{"formula": "tetragonal U₂N₂Se", "sg": "I4/mmm, #139", "xc": "r2SCAN meta-GGA", "atomic volume [Å³/atom]": 18.1}
{"formula": "2H-silver aluminium oxide", "experimental value": "volume 11.09 Å³/atom (diffraction)", "xc": "r2SCAN meta-GGA", "atomic volume [Å³/atom]": 11.0}